We ran GGA-PBEsol on Ti2S3Se (P3m1) (remark: doubtful) and found that its average DOS within approximately ±0.2 eV of the Fermi level is 0.332 states/eV per atom.
When Pb4C3Ge (Amm2) is calculated with rev-vdW-DF2, the average DOS within approximately ±0.2 eV of the Fermi level is 0.185 states/eV per atom.
We ran PBE+D2 on TiRuO3 (R3c) (at 7.5 GPa) and found that its calculated min. direct gap is 0.439 eV.
We ran GGA-PBEsol on BeTe3 (P-421m) and found that its atomic volume is 29 Å^3/atom.
When LaYSc2O6 (I-42m) is calculated with LDA, the m_e* is 0.99 m0.
We ran revPBE on Ba2CaOsO6 (Fm-3m) and found that its average DOS within approximately ±0.2 eV of the Fermi level is 0.461 states/eV per atom, its spin polarisation of the electronic states near the Fermi level is 87.62 % and its max. atomic spin moment m_s is 0.832 μB.
When MgSc4CdAl2 (R-3m) ((10-10) in-plane biaxial strain of -1%) is calculated with LDA, the unit-cell parameter a is 4.801 angstrom, the c lattice constant is 23.27 angstrom, the mass density is 4.007 g/cm³, the mean NN distance is 2.892 angstrom, the shortest Cd–neighbor distance in the first coordination shell is 2.883 angstrom and the maximum distance from Cd to its first-shell neighbors is 2.927 angstrom.
When a sheet of CrSe2 (+2% uniaxial strain in its plane, at right angles to a shortest lattice vector) is calculated with GGA-PBE, the mean NN distance is 2.489 angstrom, the z_max − z_min of the atomic positions is 2.959 angstrom, the shortest Se–neighbor distance in the first coordination shell is 2.489 angstrom, the maximum distance from Se to its first-shell neighbors is 2.504 angstrom and the lateral strain ε_lat (in-plane) is -0.675 %.
When TiMo (Cmmm) is calculated with GGA-PBE, the bulk modulus B_0 is 176 GPa.
When Cu6PbGa (Pmm2) is calculated with r²SCAN, the average DOS within approximately ±0.2 eV of the Fermi level is 0.281 states/eV per atom.
When TiTaCN (P3m1) is calculated with TPSS (remark: doubtful: it includes the strain energy of another functional's geometry), the formation energy per atom is -0.8 eV per atom.
We ran revPBE on W3Ru3P2 (Pm) and found that its average DOS within approximately ±0.2 eV of the Fermi level is 0.695 states/eV per atom.
We ran LDA on V2S3Se (P-6m2) (P-6m2-ordered, unlike-pair fraction 20%) (remark: doubtful: it includes the strain energy of another functional's geometry) and found that its formation energy per atom is -1.0 eV per atom.
We ran GGA-PBEsol on AgBiO3 (R-3) (-2.4% biaxial strain in the (0001) plane) and found that its unit-cell parameter a is 5.566 angstrom, its c lattice constant is 15.98 angstrom, its mass density is 8.477 g/cm³, its mean NN distance is 2.157 angstrom, its shortest Bi–neighbor distance in the first coordination shell is 2.121 angstrom and its maximum distance from Bi to its first-shell neighbors is 2.187 angstrom. Experiment gives unstrained AgBiO3 (ilmenite-type, R-3) a = 5.641, c = 16.118 Å (296 K, neutron powder diffraction) and a density of 8.18 g/cm³ (296 K, from unit cell, neutron powder diffraction).
We ran PBE+D3(BJ) on ScVAs2Br2 (Pm) (remark: doubtful) and found that its m_e* is 2.04 m0.
We ran PET-MAD-S 1.6 (machine-learned potential) on PtNi3Si4 (Pmc21) ((001) in-plane biaxial strain of -3%) and found that its atomic volume is 12 Å^3/atom.
When YHF2 (P4/mmm) is calculated with GGA-PBEsol, the Hill shear modulus is 25.74 GPa, the Young's modulus E in the Hill approximation is 67.57 GPa, the c11 is 217.1 GPa, the c12 is 12.37 GPa and the c13 is 6.44 GPa.
We ran optB88-vdW on VMoGeSi3 (Amm2) (at 1.5 GPa) and found that its average DOS within approximately ±0.2 eV of the Fermi level is 0.367 states/eV per atom.
When MgSc2PbO6 (P-6m2) is calculated with GGA-PBE, the calculated min. direct gap is 0.972 eV.
We ran HSE06@PBE on HgZnSnS4 (I-4) (-4.5% axial strain in the [110] direction) and found that its calculated min. direct gap is 2.030 eV.
When IrCuF8 (Imm2) is calculated with GGA-PBEsol, the atomic volume is 13 Å^3/atom.
When orthorhombic CaBr2 (+1% axial strain in the [010] direction) is calculated with GGA-PBE, the calculated min. direct gap is 4.562 eV.
When FeNi2ZnAl2 (Pm) (-1% axial strain in the [001] direction) is calculated with GGA-PBE, the average DOS within approximately ±0.4 eV of the Fermi level is 0.601 states/eV per atom, the spin polarisation of the electronic states near the Fermi level is -12.61 %, the max. atomic spin moment m_s is 0.750 μB, the strain energy is 0.619 meV/atom and the σ_uniaxial (tensile > 0) is -1.705 GPa.
When GeF2 (Pnma) is calculated with rev-vdW-DF2, the atomic volume is 16 Å^3/atom. In the lab, GeF2 (P212121) shows a volume of 16.73 Å³/atom (diffraction).
When RuMoP (P-62m) (in the unit cell of ZrMoP) is calculated with GGA-PBEsol, the calculated bandgap is 0.0 eV. In the lab, unstrained RuMoP (Pnma) shows a band gap of 0 eV (a metal, no gap).
We ran PET-OMat-S (machine-learned potential) on PbSi3CGe3 (Pmm2) and found that its formation energy per atom is 0.3 eV per atom.
We ran GGA-PBE on Sr2RuTiO6 (P4/mmm) ((001) in-plane biaxial strain of -0.8%) and found that its atomic volume is 12 Å^3/atom.
We ran GFN1-xTB (tight binding) on PbSi5C6 (P3m1) and found that its calculated bandgap is 1.3 eV.
We ran rev-vdW-DF2 on CdSn3O4 (P4mm) and found that its mass density is 6.129 g/cm³, its mean NN distance is 2.230 angstrom, its unit-cell parameter a is 3.920 angstrom, its c lattice constant is 9.391 angstrom and its mean Cd-site bond distance (CN = 4) is 2.206 angstrom.
When Rb2SnCl6 (P4/mnc) is calculated with MACE-MPA-0 (machine-learned potential), the atomic volume is 32 Å^3/atom. Measurements on Rb2SnCl6 (Fm-3m) find a volume of 28.94 Å³/atom (diffraction).
We ran r²SCAN on La2Mn2N3Cl3 (P-6m2) (in the unit cell of In2Mn2N3Cl3) and found that its average DOS within approximately ±0.2 eV of the Fermi level is 0.134 states/eV per atom, its spin polarisation of the electronic states near the Fermi level is 29.97 % and its max. atomic spin moment m_s is 3.785 μB.
When SiO2 (Fd-3m) is calculated with HSEsol, the calculated bandgap is 7.2 eV. When SiO2 (phase not stated) is measured, the band gap is 9.0 eV (300 K).